DFT results

| Formula | Space group | Case | measured | Functional | Remark | Result |
|---|---|---|---|---|---|---|
| ordered Si0.5Ge0.5 | R3m | -0.5% biaxial strain in the (11-20) plane | - | DFT (PBE) | - | theoretical smallest direct gap 0.668 eV |
| InGaGe | P63/mmc | - | - | PET-OMat-S (machine-learned potential) | doubtful: it relaxed to a cell whose proportions differ from the given one's by over 8% | bulk modulus 37 GPa |
| Pb4SSe2Te | Pmm2 | -1.5% biaxial strain in the (001) plane | - | rev-vdW-DF2 | - | longest distance from Pb to its first shell of neighbours 3.384 Å; strain normal to the (001) plane 0.552 % |
| LaNbS4 | Cm | - | - | revTPSS | doubtful | density of states within about 0.2 eV of the Fermi level 0.284 states/eV per atom |
| rutile FeF2 | P42/mnm | - | ordered moment 4.05 μB (rutile, powder, for Fe, neutron diffraction) | WC | - | largest spin moment on one atom 3.764 μB |
| CdHgZnTe3 | Imm2 | - | - | DFT (PBEsol) | - | formation energy -0.29 eV/atom |
| double perovskite Ba2YBiO6 | Fm-3m | at 2.5 GPa | Ba2YBiO6 (Fm-3m) at ambient pressure: volume 15.73 Å³/atom (diffraction) | DFT (r2SCAN) | - | volume 15.6 Å³/atom |
| NbTaSTe3 | P3m1 | - | - | r²SCAN+rVV10 | - | formation energy -0.64 eV/atom |